First-principles data

PBEsol run on MoZrN2 (space group C2/m), +0.8% equibiaxial strain in (001) finished: atomic volume = 11.1 Å³ per atom
PBEsol run on B2 ScRu (space group Pm-3m), at 2 GPa finished: atomic volume = 15.7 Å³ per atom [experimental value: ScRu (Pm-3m) at ambient pressure: volume 16.43 Å³/atom (diffraction)]
PBE run on ZrHfSr2O6 (space group P4/mbm) finished: atomic volume = 14.1 Å³ per atom
PET-MAD-S 1.6 (machine-learned potential) run on In3PSb2 (space group P3m1) finished: atomic volume = 31.7 Å³ per atom
LDA run on Sn2PbSrSe6 (space group P4/mmm) finished: atomic volume = 28.6 Å³ per atom
PET-OMat-S (machine-learned potential) run on Sr2MnS4 (space group I4/mmm), +3.6% biaxial strain in the (001) plane finished: atomic volume = 24.0 Å³ per atom
PBE run on Ge3Si3N8 (space group P-6), +0.75% equibiaxial strain in (0001) finished: atomic volume = 11.7 Å³ per atom
CHGNet 0.3.0 (machine-learned potential) run on Cu2SrAs2 (space group P-3m1), +1.2% equibiaxial strain in (0001) finished: atomic volume = 21.2 Å³ per atom
LDA run on zinc blende TiC finished: atomic volume = 12.6 Å³ per atom [experimental value: TiC (Fm-3m): volume 10.13 Å³/atom (diffraction)]
PET-OMAD-S (machine-learned potential) run on Nb3Ag (space group P2/m) finished: atomic volume = 17.3 Å³ per atom
PET-OMat-S (machine-learned potential) run on CuAgO (space group Cmcm), -3% equibiaxial strain in (100) finished: atomic volume = 13.8 Å³ per atom
GFN1-xTB (tight binding) run on SnSi4C5 (space group Imm2) finished: atomic volume = 11.6 Å³ per atom
MACE-MPA-0 (machine-learned potential) run on SnLiSr (space group P63/mmc), +1% equibiaxial strain in (0001) finished: atomic volume = 29.5 Å³ per atom
SevenNet-0 (machine-learned potential) run on Zr2HfSiO8 (space group Amm2) finished: atomic volume = 11.4 Å³ per atom
PBE run on Sn6Mn6Y (space group P6/mmm), uniaxially strained by -1.2% along [0001] finished: atomic volume = 17.7 Å³ per atom
PBEsol run on TaAlSr2O6 (space group C2/m), uniaxially strained by -1.5% along [010] finished: atomic volume = 11.7 Å³ per atom